Computed values

MgGeZn2SO3 (Pmm2) by GGA-PBEsol => volume 16 Å³/atom
Ga₂PtRh₃ (P2/m) by TM (remark: doubtful: it includes the strain energy of another functional's geometry) => ΔEf -0.5 eV/atom
AsGa₃NSb (Cc) by HSE => ΔEf -0.2 eV/atom
AlAs₄BGa₄N₂ (Cm) by TM (remark: doubtful: it includes the strain energy of another functional's geometry) => ΔEf -0.1 eV/atom
GeTi₇ (Pm-3) by MACE-MPA-0 (machine-learned potential) => longitudinal acoustic velocity (polycrystalline average) 5.301 km/s, transverse wave speed cT in a polycrystalline solid 2.196 km/s, ΘD (elastic) 291.7 K
CaN₂ (I4/mmm) by r²SCAN+rVV10 => density of states within about 0.2 eV of the Fermi energy 0.430 states/eV per atom, mean Fermi speed 5.631 10⁵ m/s
WZ AsGa, (11-20) biaxial strain, ε = -1.5% by r²SCAN (remark: without LO-TO splitting) => highest optical phonon frequency at Γ 274 1/cm; vs measured: AsGa (P63mc): highest zone-centre phonon = 267 cm⁻¹ (nanostructure, Raman scattering at room temperature)
Pd₃S₅Te (Cm) by r²SCAN+D3(BJ) => ΔEf -0.3 eV/atom